DFT results

MnTe2 (P-3m1, no. 164), substitutional vanadium on the Mn site, substitution level 1/9 | hybrid DFT (HSE06) (remark: doubtful: the k-mesh, or the interpolation on it, may be too coarse) | net spin moment of the cell 27.25 μB
Hf4ZrSe10 (C2/m) | DFT (LDA) | computed smallest direct gap 0.746 eV
ScNbC2 (P63/mmc) | BLYP | density of states within about 0.2 eV of the Fermi level 0.184 states/eV per atom
Ag15In4Sn (P4/mmm, no. 123), neutral V_In center (site 1 of 2), 40-atom supercell, referenced to the pure elements | BEEF-vdW (remark: doubtful: it includes the strain energy of another functional's geometry) | formation energy 0.29 eV
(001) La2CrO6 surface (C2/c, no. 15), 16.0 Å thick film | hybrid DFT (HSE06) | computed smallest direct gap 3.347 eV [experiment: bulk La2CrO6 (C2/c): band gap = 2.39 eV (powder, diffuse reflectance absorption edge)]
MgZr2Ti (P4/mmm), (110) surface, 6.4 Å film | hybrid DFT (HSE06) | computed band gap 0.00 eV
(101) Ca3Mg4 surface (I4/mmm, no. 139), 3.7 Å thick film | DFT (r2SCAN) | work function 3.01 eV
CsTlK2S2 (Pmn2_1, no. 31) | SCAN | computed band gap 2.02 eV